HSE gives Ba3GeO in Pnma a computed direct band gap of 0.64 eV and a computed fundamental gap including spin–orbit effects of 0.63 eV. Experiment gives it an optical gap of 0.58 eV (at an unstated temperature, by diffuse reflectance, on a polycrystal). r²SCAN predicts that monoclinic thallium cobalt rhodium oxide (TlCoRhO4) in P21/m, monoclinic has a G of 30 GPa and an elastic modulus of 80 GPa. r²SCAN predicts that a neutral Nb vacancy (V_Nb) in monoclinic titanium niobium germanide (Ti24Nb25Ge23) in Pm, monoclinic has a change in total supercell magnetisation on introducing a vacancy of 0.00 Bohr magnetons. r²SCAN predicts that the (110) face of cubic cadmium pyrotantalate (Cd2Ta2O7) in Fd-3m, cubic has a surface formation energy of 1.27 J/m^2. r2SCAN+U gives tetragonal strontium titanium oxide (Sr5Ti2O9) in I4/mmm, tetragonal an E_f of -3.30 eV atom⁻¹. r²SCAN predicts that orthorhombic rubidium ruthenium fluoride (RbRuF4) in Amm2, orthorhombic has a ρ of 4.39 g/cm3, a formation energy with respect to competing phases of 84 meV per atom and an atomisation energy per atom of 4.05 eV atom⁻¹. vdW-DF3-opt2 gives tetragonal tantalum sulfide (Ta2S) in P4/nmm, tetragonal an average volume per atom of 16.8 Å³ per atom. As measured, Ta2S (Pbcm) has a volume of 17.35 Å³/atom (diffraction). r2SCAN+rVV10 gives trigonal SnSb2I2 in P-3m1, trigonal a K_0 of 18 GPa. r²SCAN gives orthorhombic copper scandium oxide (CuSc3O6) in Ibca, orthorhombic a K_0 of 171 GPa. r²SCAN gives the (201) face of cubic palladium tin telluride (PdSnTe) in P213, cubic a surface formation energy of 0.69 J/m^2. r²SCAN predicts that rhombohedral calcium platinum hydride (Ca9Pt6H) in R-3, rhombohedral has a total magnetic moment per atom of 0.00 μ_B/atom. r²SCAN gives orthorhombic barium copper scandium selenide (BaCuScSe3) in Cmcm, orthorhombic a total magnetic moment per atom of 0.00 μ_B/atom. HSE gives trigonal ordered CuIn0.5Ga0.5O2 in P-3m1, trigonal a computed E_g of 1.88 eV. r²SCAN gives the (001) face of tetragonal ReW4B2P in I4/mcm, tetragonal a surface formation energy of 2.33 J/m^2. r²SCAN gives the (110) face of orthorhombic hafnium titanium oxide (Hf2TiO6) in P212121, orthorhombic (remark: perhaps lowered by a distortion) a surface formation energy of 1.06 J/m^2. r²SCAN gives tetragonal Na-Rh-Sn compound NaRhSn in P4/nmm, tetragonal a total magnetic moment per atom of 0.00 μ_B/atom.